Simulation summary

With DFT (r2SCAN), we obtain for PdZr2Si2 (Immm) a lattice parameter a of 3.809 angstrom, a b lattice parameter of 5.405 angstrom, a unit-cell edge length c of 8.249 angstrom, a theoretical density of 6.747 g/cm³ and an average nearest-neighbour interatomic distance of 2.557 angstrom.
Calculations on AlIn2P3 (C2221) with DFT (r2SCAN) yield a lattice parameter a of 5.763 angstrom, a b lattice parameter of 17.24 angstrom, a unit-cell edge length c of 5.756 angstrom, a theoretical density of 4.059 g/cm³ and an average nearest-neighbour interatomic distance of 2.436 angstrom.
Calculations on CdMgSeS (Pmm2) (-2.25% biaxial strain in the (001) plane) with hybrid DFT (HSE06) yield a lattice parameter a of 3.778 angstrom, a b lattice parameter of 5.327 angstrom, a unit-cell edge length c of 7.886 angstrom, a theoretical density of 5.183 g/cm³, an average nearest-neighbour interatomic distance of 2.659 angstrom and a minimum first-shell coordination distance d_min of Se of 2.658 angstrom.
With DFT (r2SCAN), we obtain for tetragonal scheelite bismuth vanadium tetraoxide (-2% biaxial strain in the (001) plane) a lattice parameter a of 5.019 angstrom, a unit-cell edge length c of 11.89 angstrom, a theoretical density of 7.185 g/cm³, an average nearest-neighbour interatomic distance of 1.828 angstrom, a minimum first-shell coordination distance d_min of O of 1.717 angstrom and a longest O bond length in the first coordination shell of 1.717 angstrom. Experiment gives unstrained BiVO4 (pucherite, Pbcn) a density of 6.63 g/cm³ (calculated from unit cell, X-ray). Experiment gives unstrained BiVO4 (tetragonal scheelite type, I41/a) a = 5.147, c = 11.722 Å.
Calculations on MoLi3O3F3 (R3) with DFT (r2SCAN) yield a lattice parameter a of 5.041 angstrom, a unit-cell edge length c of 13.87 angstrom, a theoretical density of 3.621 g/cm³, an average nearest-neighbour interatomic distance of 1.883 angstrom, a minimum first-shell coordination distance d_min of Mo of 1.745 angstrom and a longest Mo bond length in the first coordination shell of 1.745 angstrom.
Calculations on Nb3B4 (Immm) (-2.4% biaxial strain in the (100) plane) with DFT (r2SCAN) yield a lattice parameter a of 3.184 angstrom, a b lattice parameter of 3.224 angstrom, a unit-cell edge length c of 13.75 angstrom, a theoretical density of 7.573 g/cm³, an average nearest-neighbour interatomic distance of 2.043 angstrom and a minimum first-shell coordination distance d_min of Nb of 2.321 angstrom. Experiment gives Nb3B4 (Immm) a = 3.137, b = 3.305, c = 14.82 Å (diffraction, on the paper's own axes). Experiment gives unstrained Nb3B4 (Immm) a density of 7.3 g/cm³.
With DFT (r2SCAN), we obtain for SnCuPd2 (I4/mmm) (-3% biaxial strain in the (010) plane) a lattice parameter a of 4.119 angstrom, a unit-cell edge length c of 7.182 angstrom, a theoretical density of 10.80 g/cm³, an average nearest-neighbour interatomic distance of 2.732 angstrom, a minimum first-shell coordination distance d_min of Pd of 2.732 angstrom and a longest Pd bond length in the first coordination shell of 3.029 angstrom. In the lab, unstrained SnCuPd2 (cabriite, Pmmm) shows a density of 10.73 g/cm³ (X-ray density).
Calculations on rock-salt gallium mononitride (-1% biaxial strain in the (111) plane) with hybrid DFT (HSE06) yield a lattice parameter a of 4.186 angstrom, a theoretical density of 7.584 g/cm³, an average nearest-neighbour interatomic distance of 2.093 angstrom, a minimum first-shell coordination distance d_min of Ga of 2.093 angstrom, a longest Ga bond length in the first coordination shell of 2.093 angstrom and a (111) out-of-plane strain of 0.333 %. When unstrained GaN (P63mc) is measured, the density is 6.095 g/cm³.
Calculations on antifluorite dilithium oxide with DFT (r2SCAN) yield a lattice parameter a of 4.573 angstrom, a theoretical density of 2.075 g/cm³, an average nearest-neighbour interatomic distance of 1.980 angstrom and a mean interatomic distance between lithium and its 4 nearest neighbouring atoms of 1.980 angstrom. As measured, it has a = 4.611 Å (anti-fluorite, 298 K) and a density of 2.013 g/cm³ (CaF2 type).
Calculations on Ru2LaSiAs (I4mm) with DFT (r2SCAN) yield a lattice parameter a of 4.222 angstrom, a unit-cell edge length c of 10.21 angstrom, a theoretical density of 8.105 g/cm³, an average nearest-neighbour interatomic distance of 2.564 angstrom, a minimum first-shell coordination distance d_min of La of 3.271 angstrom and a longest La bond length in the first coordination shell of 4.222 angstrom.
Calculations on Na2Pb2S3 (C2/m) with DFT (r2SCAN) yield a lattice parameter a of 14.04 angstrom, a b lattice parameter of 4.306 angstrom, a unit-cell edge length c of 7.093 angstrom, a theoretical density of 4.596 g/cm³, an average nearest-neighbour interatomic distance of 2.683 angstrom and a β (conventional cell) of 110.2 °.
Calculations on FeTa5 (P4/mmm) with DFT (r2SCAN) yield a lattice parameter a of 3.204 angstrom, a unit-cell edge length c of 9.857 angstrom, a theoretical density of 15.77 g/cm³, an average nearest-neighbour interatomic distance of 2.772 angstrom, a minimum first-shell coordination distance d_min of Ta of 2.712 angstrom and a longest Ta bond length in the first coordination shell of 3.437 angstrom.
Calculations on RbInSe (Cmcm) (+1% uniaxial strain along [010]) with DFT (r2SCAN) yield a lattice parameter a of 4.107 angstrom, a b lattice parameter of 18.54 angstrom, a unit-cell edge length c of 5.366 angstrom, a theoretical density of 4.539 g/cm³, an average nearest-neighbour interatomic distance of 3.001 angstrom and a minimum first-shell coordination distance d_min of Rb of 3.467 angstrom.
With DFT (r2SCAN), we obtain for Ba3CaTa2O9 (P-3m1) a lattice parameter a of 5.908 angstrom, a unit-cell edge length c of 7.298 angstrom, a theoretical density of 7.212 g/cm³, an average nearest-neighbour interatomic distance of 2.182 angstrom and a mean interatomic distance between barium and its 12 nearest neighbouring atoms of 2.966 angstrom. Experiment gives it a = 5.903, c = 7.274 Å (powder, time-of-flight neutron diffraction).
With DFT (r2SCAN), we obtain for CuPS3 (P42/mnm) a lattice parameter a of 5.318 angstrom, a unit-cell edge length c of 14.90 angstrom, a theoretical density of 3.005 g/cm³, an average nearest-neighbour interatomic distance of 2.094 angstrom, a minimum first-shell coordination distance d_min of S of 2.022 angstrom and a longest S bond length in the first coordination shell of 2.284 angstrom. When it is measured, a = 5.256, c = 15.066 Å (X-ray diffraction).
With DFT (r2SCAN), we obtain for Al3Ga2P3As2 (R3m) (+0.5% biaxial strain in the (0001) plane) a lattice parameter a of 3.945 angstrom, a unit-cell edge length c of 47.95 angstrom, a theoretical density of 3.570 g/cm³, an average nearest-neighbour interatomic distance of 2.392 angstrom, a minimum first-shell coordination distance d_min of P of 2.367 angstrom and a longest P bond length in the first coordination shell of 2.400 angstrom.
Calculations on Zn3S2Se (R3m) with DFT (r2SCAN) yield a lattice parameter a of 3.871 angstrom, a unit-cell edge length c of 28.56 angstrom, a theoretical density of 4.559 g/cm³, an average nearest-neighbour interatomic distance of 2.350 angstrom, a minimum first-shell coordination distance d_min of Se of 2.411 angstrom and a longest Se bond length in the first coordination shell of 2.455 angstrom.
With DFT (r2SCAN), we obtain for ZnMg2As2 (P3m1) (-2.25% biaxial strain in the (0001) plane) a lattice parameter a of 4.045 angstrom, a unit-cell edge length c of 6.823 angstrom, a theoretical density of 4.532 g/cm³, an average nearest-neighbour interatomic distance of 2.565 angstrom, a minimum first-shell coordination distance d_min of Zn of 2.491 angstrom and a longest Zn bond length in the first coordination shell of 2.934 angstrom.
With DFT (r2SCAN), we obtain for Ti2Zr3Mg (P4/mmm) a lattice parameter a of 3.051 angstrom, a unit-cell edge length c of 13.71 angstrom, a theoretical density of 5.122 g/cm³ and an average nearest-neighbour interatomic distance of 3.008 angstrom.
Calculations on WSnO4 (Pnna) with hybrid DFT (HSE06) yield a lattice parameter a of 5.654 angstrom, a b lattice parameter of 11.71 angstrom, a unit-cell edge length c of 5.030 angstrom, a theoretical density of 7.313 g/cm³, an average nearest-neighbour interatomic distance of 1.881 angstrom and a minimum first-shell coordination distance d_min of Sn of 2.184 angstrom. As measured, it has a = 5.627, b = 11.649, c = 4.997 Å (diffraction, on the paper's own axes).
With hybrid DFT (HSE06), we obtain for orthorhombic tridymite (silicon(IV) oxide) (C2221) (+0.5% biaxial strain in the (001) plane) a lattice parameter a of 5.055 angstrom, a b lattice parameter of 8.902 angstrom, a unit-cell edge length c of 8.351 angstrom, a theoretical density of 2.124 g/cm³, an average nearest-neighbour interatomic distance of 1.606 angstrom and a minimum first-shell coordination distance d_min of O of 1.602 angstrom. In the lab, SiO2 (C2221) shows a = 5.034, b = 8.755, c = 8.212 Å (diffraction, on the paper's own axes). In the lab, unstrained SiO2 (α-tridymite, C2221) shows a density of 2.26 g/cm³ (natural mineral).
Calculations on ZrBaP2 (R-3m) with DFT (PBEsol) yield a lattice parameter a of 3.919 angstrom, a unit-cell edge length c of 21.53 angstrom, a theoretical density of 5.054 g/cm³ and an average nearest-neighbour interatomic distance of 2.789 angstrom.
With hybrid DFT (HSE06), we obtain for ScAgCr2O8 (I-4m2) (at 5 GPa) a lattice parameter a of 6.911 angstrom, a unit-cell edge length c of 6.001 angstrom, a theoretical density of 4.458 g/cm³, an average nearest-neighbour interatomic distance of 1.726 angstrom, a minimum first-shell coordination distance d_min of Ag of 2.267 angstrom and a longest Ag bond length in the first coordination shell of 2.509 angstrom.
With DFT (r2SCAN), we obtain for V3Ta2Ge (R-3m) a lattice parameter a of 4.958 angstrom, a unit-cell edge length c of 12.64 angstrom, a theoretical density of 10.88 g/cm³ and an average nearest-neighbour interatomic distance of 2.634 angstrom.